First-principles data

PBEsol gives Fe2P2O7 (space group C2/m) a V/N of 11 Å3/atom. Experiment gives Fe2P2O7 (P21/c) a volume of 11.11 Å³/atom (298 K, diffraction).
PBEsol gives MgB2GeN4 (space group I-42m) a V/N of 8 Å3/atom.
PBEsol gives ZrSnO4 (space group Cmmm) (4 GPa) a V/N of 12 Å3/atom.
PET-OMat-S (machine-learned potential) gives Y2ZrAg3 (space group P-3m1) a V/N of 23 Å3/atom.
r2SCAN gives AgCr2BiF8 (space group I422) a V/N of 14 Å3/atom.
PBEsol predicts that RbNa2OCl (space group P4/mbm) has a V/N of 23 Å3/atom.
TM gives Al2InP3 (space group P6322) (-1.2% biaxial strain in the (10-10) plane) a V/N of 17 Å3/atom.
PBEsol gives AgGa3As2Se2 (space group P-4m2) a V/N of 24 Å3/atom.
r2SCAN predicts that GaAl2P2As (space group P3m1) (+1% uniaxial deformation along [11-20]) has a V/N of 21 Å3/atom.
WC gives La2NiSi3 (space group Pmm2) a V/N of 21 Å3/atom.
r2SCAN+D4 gives Mg3SeS2 (space group Cmcm) a V/N of 18 Å3/atom.
PET-OMat-S+D3(BJ) (machine-learned potential) predicts that Na3Ag3Sb2 (space group R-3m) has a V/N of 24 Å3/atom.